Calculated properties

Sc2InGa2N5 (I4mm) by PET-OMAD-S (machine-learned potential) => volume 10.9 Å³ per atom
Al2AsBi (R3m), on the lattice of Al2AsSb by B3PW91 => calculated band gap 1.00 eV
SrPt2Au3 (P6/mmm) by HSE06 => volume 20.3 Å³ per atom
trigonal As5AlN3P3 (P3m1) by PBEsol => volume 19.1 Å³ per atom
trigonal ordered Ga0.625Al0.375P (P3m1) by PET-OMat-S (machine-learned potential) => elastic constant C44 39.60 GPa, Poisson's ratio (Hill average) 0.250, Vickers hardness (empirical estimate) 7.139 GPa, longitudinal speed of sound in a polycrystal 6.493 km/s, transverse speed of sound in a polycrystal 3.749 km/s, elastic Debye temperature 449.9 K
rhombohedral GaYH6 (R-3m), +2% (0001) biaxial strain, out-of-plane dimension fixed by PBEsol => density of states within about 0.2 eV of the Fermi level 0.106 states/eV per atom, energy relative to the unstrained cell 3.703 meV/atom, mean in-plane stress, positive in tension 3.534 GPa
orthorhombic MoCrW (Fmm2) by PET-OMat-S (machine-learned potential) => volume 14.6 Å³ per atom
orthorhombic ordered Si0.5Ge0.125Sn0.375 (Pmm2), 1 GPa by PBEsol => density of states within about 0.2 eV of the Fermi level 0.052 states/eV per atom
rhombohedral Ti6CN5 (R32) by HSE06 => calculated band gap 0.00 eV
hexagonal PbAt2 (P63mc) by rVV10 => formation energy -0.69 eV per atom
cubic Cu3SbS4 (P-43m), [111] axis strained uniaxially by -2.4% by r2SCAN => volume 19.2 Å³ per atom [experimental value: unstrained Cu3SbS4 (I-42m): volume 19.49 Å³/atom (diffraction)]
Mg2Y6Ga3Si (I4mm), -1.6% biaxial strain in the (001) plane by MACE-MPA-0 (machine-learned potential) => lowest optical phonon at the zone centre (negative if imaginary) 59.94 cm⁻¹
KTlSe2 (I4/mcm) by MS-B86bl => formation energy -0.65 eV per atom
trigonal InVPF6 (P3) by PBEsol (remark: without LO-TO splitting) => highest zone-center phonon frequency 696 cm⁻¹
orthorhombic copper difluoride (Cmce) by HSE06+D3(BJ) => calculated band gap 3.95 eV
tetragonal Ru3TaSi2 (P4/mmm) by HSE06 (remark: doubtful: it includes the strain energy of another functional's geometry) => formation energy -0.74 eV per atom
rhombohedral AlGa2InSb4 (R3m) by SevenNet-0 (machine-learned potential) => formation energy -0.14 eV per atom
tetragonal PdAuLaGe2 (I-4m2) by r2SCAN => formation energy -0.78 eV per atom
Ca2La4CoNi3 (Cm), +2% biaxial strain in the (001) plane by PBEsol => density of states within about 0.2 eV of the Fermi level 0.841 states/eV per atom, energy relative to the unstrained cell 4.779 meV/atom, mean in-plane stress, positive in tension 1.376 GPa
tetragonal Al3Rh2Mn (P4/mmm), keeping the MnCo2Al3 lattice by PBEsol => net magnetic moment 0.24 μB per atom
Cu2ZnI4 (I-42m) by LDA => mean electron effective mass 0.21 electron masses
trigonal ScYCs2S4 (P-3m1) by LDA (remark: doubtful: it includes the strain energy of another functional's geometry) => formation energy -1.93 eV per atom
tetragonal Al2Mg2Ca (I4/mmm) by HSE06 => calculated band gap 0.00 eV
Pt2Al (Fm-3m) by rSCAN => volume 16.1 Å³ per atom